Calculated properties

Q: What does WC give for SnRbAs (P3m1)?
A: The calculated direct band gap is 0.465 eV.

Task: estimate the HSEsol result for 2H-WSe2 (P63/mmc) (+3% uniaxial strain along [11-20], other dimensions held).
Answer: calculated direct band gap 1.718 eV
In the lab, unstrained WSe2 (2H, P63/mmc) shows a smallest direct gap of 1.73 eV.

Task: estimate the HSE06 result for chalcopyrite CdGeP<sub>2</sub> (I-42d).
Answer: calculated direct band gap 1.718 eV
Experimentally, it has a band gap of 1.8 eV (chalcopyrite, 298 K).

Q: What does AM05 give for Ga<sub>2</sub>InP<sub>3</sub> (I-4m2) ((001) plane strained biaxially by -3%)?
A: The calculated direct band gap is 1.285 eV.

Q: What does HSE06 give for wolframite-type TaGaO<sub>4</sub> (P2/c)?
A: The calculated direct band gap is 5.412 eV.

Q: What does MVS give for GaSb<sub>3</sub>Se<sub>4</sub>Te<sub>2</sub> (R3m)?
A: The calculated direct band gap is 0.862 eV.

Q: What does M08-HX give for SrCaZnS3 (C2/c)?
A: The calculated direct band gap is 5.622 eV.

Q: What does r2SCAN+D4 give for CuKC<sub>2</sub> (P4<sub>2</sub>/mmc)?
A: The calculated direct band gap is 1.959 eV.

Q: What does HISS give for CuHg2InSe4 (I-4) (+1% biaxial strain in the (001) plane, other dimensions held)?
A: The calculated direct band gap is 0.680 eV, the strain energy per atom is 2.087 meV atom⁻¹ and the average in-plane stress (tensile positive) is 1.233 GPa.

Task: estimate the r2SCANh+SOC result for SnCd<sub>4</sub>Te<sub>5</sub> (R3m) (same cell size and shape as Cd<sub>4</sub>ZnTe<sub>5</sub>).
Answer: calculated direct band gap 1.729 eV

Q: What does HISS+SOC give for ordered Mg<sub>0.2</sub>Zn<sub>0.8</sub>Se<sub>0.4</sub>Te<sub>0.6</sub> (I-4m2)?
A: The calculated direct band gap is 2.143 eV.

Task: estimate the HSE06 result for GaAl2N3 (Immm) (+1.5% biaxial strain in the (010) plane, other dimensions held).
Answer: calculated direct band gap 3.915 eV
As measured, GaAl2N3 (alloy, P63mc) has a band gap of 4.87 eV (film, optical transmittance and reflectance).

Q: What does B1WC give for ordered Mg<sub>0.5</sub>Cd<sub>0.5</sub>O (R3m) ((0001) plane strained biaxially by +3.6%)?
A: The calculated direct band gap is 1.995 eV.

Task: estimate the r²SCAN result for Li<sub>2</sub>KF<sub>3</sub> (Immm).
Answer: calculated direct band gap 8.313 eV

Task: estimate the HSE06 result for Al<sub>2</sub>CS (I-42d).
Answer: calculated direct band gap 2.533 eV

Task: estimate the DD-r2SCANH result for β-InSe (-1% uniaxial strain parallel to [1-100]).
Answer: calculated direct band gap 1.714 eV
Measurements on unstrained InSe (P63/mmc) find a band gap of 1.34 eV (single crystal, 17 K, optical absorption edge).

Task: estimate the mTASK result for ordered Mg<sub>0.5</sub>Zn<sub>0.5</sub>SnAs<sub>2</sub> (I-4).
Answer: calculated direct band gap 1.247 eV

Q: What does r2SCANh give for SnBi<sub>2</sub>SrO<sub>6</sub> (R3) (pressure: 4 GPa)?
A: The calculated direct band gap is 4.075 eV.

Q: What does HSE06 give for ordered Sr<sub>0.5</sub>Ca<sub>0.5</sub>S<sub>3</sub> (P-4)?
A: The calculated direct band gap is 2.628 eV.

Q: What does HSE06 give for ordered Ba<sub>0.5</sub>Sr<sub>0.5</sub>CaOTe (P3m1)?
A: The calculated direct band gap is 2.656 eV.

Q: What does HSE06 give for Zn<sub>2</sub>CdS<sub>2</sub>Se (Cmc2<sub>1</sub>)?
A: The calculated direct band gap is 2.617 eV.

Task: estimate the DD-r2SCANH result for ZrSHCl (R3m).
Answer: calculated direct band gap 3.450 eV

Q: What does PBEsol0 give for ordered Ca<sub>2</sub>SiSe<sub>3.5</sub>S<sub>0.5</sub> (Pm) ((100) plane strained biaxially by -0.8%)?
A: The calculated direct band gap is 3.963 eV.

Task: estimate the HSE06 result for WCa<sub>2</sub>O<sub>5</sub> (C2).
Answer: calculated direct band gap 5.249 eV